Crystal; Space group; Case; measured; Theory; Result
Pb2FeNbO6; P4/mmm, no. 123; +1.6% biaxial strain parallel to (001); -; MACE-MPA-0 (machine-learned potential); "strain energy per atom 5.891 meV per atom; average in-plane stress (σ_xx + σ_yy)/2 (tensile > 0) 4.297 GPa"
zinc blende indium monophosphide; -; -; hole mass = 0.64 m_e; WC; hole eff. mass (directional harmonic avg.) 0.068 m₀
Y2OSe2; Pnma, no. 62; -; -; DFT-PBEsol; "mass density 5.482 g/cc; nearest-neighbor distance averaged over all atoms 2.454 Å; lattice parameter along the a axis 15.91 Å; b-axis lattice constant 3.870 Å; unit-cell edge length c 6.924 Å; mean first-shell distance at the Y site 2.251 Å"
Al3GaO6; R3, no. 146; +2% biaxial strain parallel to (0001); Al3GaO6 (alloy, R-3c): band gap = 7.88 eV (film, XPS energy-loss onset); PBE+D2; computed smallest direct gap 4.422 eV
InGaSe2; -; isolated sheet, uniaxial ε = +3.2% along the shortest lattice translation; -; HSE06@PBE; computed smallest direct gap 2.365 eV
PbSiCSn; P3m1; at 2 GPa; -; DFT (LDA); computed band-gap energy 0.00 eV
NiBrI; R3m, no. 160; +4.5% (0001) biaxial strain, out-of-plane dimension fixed; -; vdW-DF-C09; net magnetization 0.00 μB/atom
Li4PbSe2I2; P4/mmm, no. 123; -; -; MACE-MPA-0 (machine-learned potential); B_0 27 GPa